Computed values

We ran rev-vdW-DF2 on Al1 B2 N3 (Cm, #8) (under 1.5 GPa pressure) and found that its mean atomic volume is 9.0 A^3/atom. We ran r2SCAN on Ge1 N2 Sc3 (P63/mmc, #194) (under 6 GPa pressure) and found that its mean atomic volume is 13.6 A^3/atom. We ran r2SCAN on InGa3N4 (R3m) and found that its mean atomic volume is 12.4 A^3/atom. When HfAlGe (Cmcm) (-0.75% biaxial strain in the (001) plane) is calculated with SOGGA, the mean atomic volume is 17.1 A^3/atom. We ran PBEsol on Bi2 C4 Na6 O16 S1 (Fd-3, #203) and found that its mean atomic volume is 12.9 A^3/atom. When CsHgAlCl6 (P312) is calculated with r2SCAN, the mean atomic volume is 32.3 A^3/atom. We ran PBEsol on ordered GeS0.25Te0.75 (R3m, #160) and found that its mean atomic volume is 24.9 A^3/atom. We ran PBEsol on GaSc2N3 (Amm2) and found that its mean atomic volume is 12.5 A^3/atom. We ran r2SCAN on La4 N4 Pd1 Zn1 (Cmmm, #65) and found that its mean atomic volume is 17.9 A^3/atom. We ran PBEsol on In1 O1 Sc3 (Pm-3m, #221) (uniaxially strained by +1% along [111]) and found that its mean atomic volume is 17.1 A^3/atom. We ran r2SCAN on La3Ni2O6 (I4/mmm) (+2.4% biaxial strain in the (001) plane) and found that its mean atomic volume is 14.2 A^3/atom. As measured, unstrained La3Ni2O6 (I4/mmm) has a volume of 13.83 Å³/atom (298 K, diffraction). We ran HISS on Au3 Sn1 (Pmmn, #59) and found that its mean atomic volume is 18.9 A^3/atom. When Au2 Ge1 (Fm-3m, #225) is calculated with PET-OMat-S (machine-learned potential), the mean atomic volume is 20.2 A^3/atom. We ran r2SCAN on ZrSi5Ge6 (P3m1) and found that its mean atomic volume is 22.6 A^3/atom. We ran HSE06 on Sn1 Te4 Y2 (P1, #1) (P1 atomic arrangement) and found that its mean atomic volume is 35.3 A^3/atom. When Ti3Ga3Al2 (Pmmm) is calculated with LDA, the mean atomic volume is 14.9 A^3/atom. When Ag1 Ca2 Co3 (R-3m, #166) is calculated with LDA, the mean atomic volume is 15.5 A^3/atom. When Al1 H6 Lu1 (R-3m, #166) (under 6 GPa pressure) is calculated with optPBE-vdW, the mean atomic volume is 7.6 A^3/atom. When Cu4 Ge1 Zn1 (P-1, #2) is calculated with PBEsol (remark: doubtful: it relaxed to a cell whose proportions differ from the given one's by over 8%), the mean atomic volume is 12.5 A^3/atom. We ran SevenNet-l3i5 (machine-learned potential) on Ir1 Ni2 Pt1 Si5 (Imm2, #44) and found that its mean atomic volume is 14.6 A^3/atom. When F6 Pt1 Rb1 (R-3m, #166) is calculated with r2SCAN, the mean atomic volume is 16.0 A^3/atom. When Ir1 Mg1 Sn2 (Cmcm, #63) (uniaxially strained by -3% along [001]) is calculated with PET-OMat-S (machine-learned potential), the mean atomic volume is 20.7 A^3/atom. When C3 Hf2 N4 Zr5 (R3m, #160) (under 8 GPa pressure) is calculated with PBEsol, the mean atomic volume is 11.7 A^3/atom. We ran r2SCAN on Pt2 Si3 (P63/mmc, #194) and found that its mean atomic volume is 15.9 A^3/atom. When C14H8AuP6O2 (P-1, #2) (under 3 GPa pressure) is calculated with rVV10, the mean atomic volume is 11.4 A^3/atom. We ran PBEsol on ordered TaW0.8Mo0.2 (P4/mmm, #123) (uniaxially strained by -3% along [110]) and found that its mean atomic volume is 16.3 A^3/atom. We ran PBEsol on AgMnTiS4 (Imma) (-3% biaxial strain in the (001) plane) and found that its mean atomic volume is 18.0 A^3/atom. When NiCu4Al2 (R-3m) (+2.4% uniaxial strain along [11-20]) is calculated with r2SCAN, the mean atomic volume is 12.3 A^3/atom. We ran HSE06 on Nb3 Ru4 Ti1 (I4/mmm, #139) and found that its mean atomic volume is 15.2 A^3/atom. We ran PET-OMAD-S (machine-learned potential) on cubic antiperovskite Ca3GeO ((001) in-plane biaxial strain of +2%) and found that its mean atomic volume is 21.0 A^3/atom. In experiments on unstrained Ca3GeO (Pm-3m), the volume is 21.14 Å³/atom (diffraction). We ran PET-MAD-S 1.6 (machine-learned potential) on RbAgC2N2 (R-3m) and found that its mean atomic volume is 27.0 A^3/atom. We ran PBEsol on Cd1 Mo1 N2 (P63mc, #186) and found that its mean atomic volume is 11.8 A^3/atom.